First-principles data

Compound	Symmetry	Theory	Result	experiment
α-PbO2-type TiO2	-	GGA-PBE	ρ 4.208 g/cm3; mean nearest-neighbour (NN) spacing 1.882 Å; unit-cell edge length a 4.585 Å; b-axis lattice constant 5.574 Å; unit-cell parameter c 4.933 Å	density = 4350 kg/m³ (α-PbO2 type, orthorhombic, theoretical (X-ray) density), a = 4.531, b = 5.501, c = 4.906 Å (powder, on the paper's own axes)
tetragonal MgSnN2	I-42d, #122	GGA-PBE	ρ 4.956 g/cm3; mean nearest-neighbour (NN) spacing 2.100 Å; unit-cell edge length a 4.874 Å; unit-cell parameter c 9.648 Å; average Sn-site bond length (4 nearest neighbors) 2.096 Å	-
Cu3Au-type Pt3Cd	-	r2SCAN meta-GGA	ρ 17.93 g/cm3; mean nearest-neighbour (NN) spacing 2.837 Å; unit-cell edge length a 4.012 Å; average Cd-site bond length (12 nearest neighbors) 2.837 Å	a = 3.977 Å (α', ordered Cu3Au type)
tetragonal Cd5S4Te	I-4m2, #119	GGA-PBEsol	ρ 5.124 g/cm3; mean nearest-neighbour (NN) spacing 2.562 Å; unit-cell edge length a 4.234 Å; unit-cell parameter c 29.58 Å; average Cd-site bond length (4 nearest neighbors) 2.585 Å	-
Ni2CuInBi	P3m1	GGA-PBEsol	ρ 10.09 g/cm3; mean nearest-neighbour (NN) spacing 2.531 Å; unit-cell edge length a 4.210 Å; unit-cell parameter c 5.412 Å; average Cu-site bond length (12 nearest neighbors) 2.783 Å	-
orthorhombic AlB2P3	Fmm2, #42	rev-vdW-DF2	ρ 2.038 g/cm3; mean nearest-neighbour (NN) spacing 1.923 Å; unit-cell edge length a 3.397 Å; unit-cell parameter c 18.24 Å; avg. 1NN shell distance (P site) 1.894 Å	-
Ba2PdWO6	Fm-3m	GGA-PBEsol	ρ 7.983 g/cm3; mean nearest-neighbour (NN) spacing 2.144 Å; unit-cell edge length a 8.193 Å; average Pd-site bond length (6 nearest neighbors) 2.171 Å	-
rhombohedral Sb	-	GGA-PBEsol	ρ 6.782 g/cm3; mean nearest-neighbour (NN) spacing 2.933 Å; unit-cell edge length a 4.324 Å; unit-cell parameter c 11.04 Å; average Sb-site bond length (6 nearest neighbors) 3.111 Å	density = 6.62 g/cm³ (as-cast), a = 4.31 Å (trigonal)